Calculated properties

[r2SCAN+rVV10] orthorhombic NiTe₅ [Cmmm, no. 65], under 1.5 GPa: near-Fermi-level density of states (DOS, window half-width ≈ 0.2 eV) = 0.426 states/eV per atom
[DFT (r2SCAN)] cubic ordered Mg₀.₇₅Zn₀.₂₅O [Pm3̄m, no. 221], uniaxial ε_[111] = -4.5%, ε_⊥ = 0: average nearest-neighbor distance ⟨d_NN⟩ = 2.078 Å, shortest Zn nearest-neighbour distance = 2.078 Å, longest center-to-vertex distance in the Zn coordination polyhedron = 2.078 Å
[SevenNet-0 (machine-learned potential)] trigonal CaSiSeO₆ [P312, no. 149]: Voigt–Reuss–Hill shear modulus = 64.96 GPa, Young's modulus (Voigt–Reuss–Hill average) = 165.6 GPa, single-crystal elastic constant C11 = 301.1 GPa, single-crystal elastic constant C12 = 112.8 GPa, single-crystal elastic constant C13 = 54.59 GPa, single-crystal elastic constant C33 = 148.0 GPa
[GW (G₀W₀@r2SCAN)] tetragonal BaYSe₂F [P4/mmm, no. 123], -3% (001) biaxial strain, out-of-plane dimension fixed: calculated band gap = 2.87 eV
[PET-MAD-S 1.6 (machine-learned potential)] rhombohedral Rb₄CdP₂ [R3̄m, no. 166]: single-crystal elastic constant C44 = 4.65 GPa, Poisson's ratio (Voigt–Reuss–Hill average) = 0.327, speed of sound (longitudinal, polycrystalline) = 2.788 km s⁻¹, polycrystalline transverse sound velocity = 1.413 km s⁻¹, Debye characteristic temperature from elastic data = 137.3 K
[DFT (PBEsol)] cubic Hf₄PdPt₃Ge₄ [P4̄3m, no. 215]: hole conductivity effective mass (directional harmonic mean) = 0.363 m0, Voigt–Reuss–Hill shear modulus = 63.71 GPa, Young's modulus (Voigt–Reuss–Hill average) = 168.7 GPa, single-crystal elastic constant C11 = 218.6 GPa, single-crystal elastic constant C12 = 130.4 GPa
[PET-OMAD-S (machine-learned potential)] trigonal InAl₅N₆ [P31m, no. 157]: volume = 11.2 Å^3/atom
[DFT (r2SCAN)] Sn2GePb5 [Pm], +1.5% biaxial strain in the (001) plane: near-Fermi-level density of states (DOS, window half-width ≈ 0.2 eV) = 0.199 states/eV per atom, energy difference ΔE with respect to the unstrained lattice = 3.411 meV/atom, average in-plane stress (σ_xx + σ_yy)/2 (tensile > 0) = 0.974 GPa
[rVV10] PbHgSeTe [P-6m2] (remark: without LO-TO splitting): ω_max(Γ) = 145 cm⁻¹
[hybrid DFT (HSE06)] tetragonal LiO [P4₂/mnm, no. 136]: calculated direct gap E_g,dir = 5.950 eV [experiment: LiO (P63/mmc): optical gap 3.0 eV (powder, 295 K, UV/Vis diffuse reflectance)]
[DFT (PBEsol)] monoclinic CaInLiS₃ [C2/m, no. 12]: volume = 19.6 Å^3/atom
[OFR2] orthorhombic Mn₅Fe [Cmmm, no. 65] (remark: doubtful): net magnetic moment μ = 0.03 Bohr magnetons per atom
[r2SCAN+D3(BJ)] monoclinic Sr₂V₂O₇ [C2/m, no. 12]: one-third of the trace of the high-frequency dielectric tensor = 3.302, static refractive index n(0) averaged over directions = 1.817
[WC] tetragonal NiCu₂Zn₃ [P4/mmm, no. 123]: calculated band gap = 0.00 eV
[DFT (r2SCAN)] KRhS2 [P-3m1]: calculated direct gap E_g,dir = 1.519 eV
[DFT (r2SCAN)] Li2HF [C2/m] (remark: doubtful: it includes the strain energy of another functional's geometry): alloy formation enthalpy from the Fm3̄m parent compounds LiF and LiH = 18.96 meV/atom